Computed values

formula & symmetry & case & theory & result & experimental value \\
\hline
Ta10MoB4C9 & P-3m1 & - & r2SCAN meta-GGA & formation energy per atom -0.63 eV per atom & - \\
HgAu2O(CO3) & P1 & - & r2SCAN+rVV10 & volume 15.7 Å³ per atom & - \\
LuGaO3 & R-3 & - & a learned potential, on a structure that the potential relaxed and DFT didn't & MLIP-relaxed volume (no DFT relaxation) 11.42 Å³ per atom; energy of formation ΔEf from a machine-learned interatomic potential at the geometry optimized with that potential rather than DFT -3.049 eV per atom; machine-learned force field energy above the hull of competing phases (MLFF-optimised geometry, not optimised by DFT) 130 meV/atom & - \\
4H-silicon carbide & - & - & HISS & calculated Eg (HISS) 3.68 eV; calculated smallest vertical gap relative to the band gap Eg, both from HISS 1.32 eV & band gap = 3.1 eV (4H, 298 K) \\
SrUPt₂ & Pmmn & - & r2SCAN meta-GGA & elastic shear modulus 29 GPa; modulus of elasticity 76 GPa & - \\
Zr₄Ta₉C₁₁ & P-1 & - & r2SCAN meta-GGA & bulk elastic modulus 254 GPa & - \\
chalcopyrite zinc silicon arsenide & I-42d & - & HSE06 hybrid DFT & calculated energy gap 1.78 eV & band gap = 1.7 eV (chalcopyrite, 298 K) \\
CaBi₂O₄ & R-3m & - & r2SCAN+U & ρ 6.61 g/cm3; ΔE vs. competing phases 90 meV/atom & - \\
Ag₂HgSnSe₂S₂(110) & C2 & - & r2SCAN+rVV10 & specific surface energy 0.42 J/m^2 & - \\
NaSbS2 & R-3 & - & HSE06 hybrid DFT & calculated smallest valence-to-conduction band separation at the same k-point 2.70 eV; calculated band gap with SOC 2.47 eV; ρ 3.39 g/cm3; ΔE vs. competing phases 19 meV/atom & NaSbS2 (C2/c): optical gap = 1.73 eV (at room temperature, by diffuse reflectance, on a powder); NaSbS2 (alloy, Fm-3m): smallest direct gap = 2.0 eV (film, optical absorption); NaSbS2 (β, NaCl type, high-temperature modification, Fm-3m): density = 3.6 g/cm³ (X-ray density) \\
Y6ThIr6 & I4mm & - & r2SCAN meta-GGA & calculated energy gap 0.00 eV & - \\
KAg3Se2 & Fd-3m & - & r2SCAN meta-GGA & ρ 5.56 g/cm3; ΔE vs. competing phases 23 meV/atom; atomization energy per atom 2.91 eV per atom & - \\
Nb14O17 & Cmmm & (010) surface & r2SCAN meta-GGA & specific surface energy 0.61 J/m^2 & - \\
BaLaYSnOS & P4/nmm & - & r2SCAN+rVV10 & ΔE vs. competing phases 30 meV/atom; total DOS at the Fermi energy 0.12 per eV per atom & - \\
FeInGaO₄ & P2/m & Oᵢ defect & r2SCAN+U & binding energy Eb of one inserted O atom 1.01 eV; volume occupied by a single inserted O atom 8.9 Å³; net cell magnetic moment change ΔM for one added O atom 0.00 Bohr magnetons & - \\
Mn₂FeN₃(112) & I4/mmm & - & r2SCAN meta-GGA & specific surface energy 1.26 J/m^2 & - \\
Al₃SbTe₃ & Cm & - & derived from HSE06, and from the study of doping limits (r2SCAN+rVV10, against HSE06's band edges) & width of the Fermi-level window between the doping limits 0.70 eV & - \\
Mg8Mo16O31F & Cm & - & r2SCAN+U & elastic shear modulus 45 GPa; modulus of elasticity 122 GPa & - \\
Hf3Pb2CN & R3m & - & r2SCAN meta-GGA & magnetization M 0.00 μ_B/atom & - \\
HfTi₄N₄ & I4/m & - & r2SCAN meta-GGA & volume 10.9 Å³ per atom & - \\
PmAl₃(30-31) & P6₃/mmc & - & r2SCAN meta-GGA & work function 3.68 eV & - \\
Pd₅Tl₃(31-3) & C2/c & - & r2SCAN meta-GGA & work function 4.25 eV & - \\
Ag13In7Ga7IO28 & P3 & - & r2SCANh & formation energy per atom -1.28 eV per atom & - \\
CuGa5Se4 & I-4 & - & r2SCAN+rVV10 & calculated energy gap 0.76 eV & - \\
Na2Pd9Hg & P4/mmm & (001) surface & r2SCAN meta-GGA & specific surface energy 1.16 J/m^2 & - \\
LiCrGeO₄ & P4₁22 & - & r2SCAN+U & volume 9.6 Å³ per atom & - \\
HfCoP & Pnma & - & HSE06 hybrid DFT & calculated energy gap 0.00 eV & - \\
molybdenum trioxide & P-62m & - & HSE06 hybrid DFT & calculated smallest valence-to-conduction band separation at the same k-point 3.65 eV & MoO3 (orthorhombic alpha-MoO3, Pnma): smallest direct gap = 3.2 eV (nanostructure, diffuse reflectance spectroscopy) \\
La2CuO4 & Cmce & - & r2SCAN meta-GGA & elastic shear modulus 65 GPa; modulus of elasticity 168 GPa & shear modulus = 62.92 GPa (ceramic, corrected to zero porosity), Young's modulus = 161.1 GPa (ceramic, corrected to zero porosity) \\
PtGe₂O₆ & Pbcn & - & r2SCAN meta-GGA & magnetization M 0.00 μ_B/atom & - \\
AuCd-type MoIr & - & - & r2SCAN meta-GGA & ρ 16.24 g/cm3; ΔE vs. competing phases -70 meV/atom; atomization energy per atom 6.70 eV per atom; total DOS at the Fermi energy 0.65 per eV per atom & - \\
SrAl₂C₂ & P6₃/mmc & - & r2SCAN meta-GGA & ρ 3.91 g/cm3; ΔE vs. competing phases -1 meV/atom; atomization energy per atom 5.06 eV per atom & - \\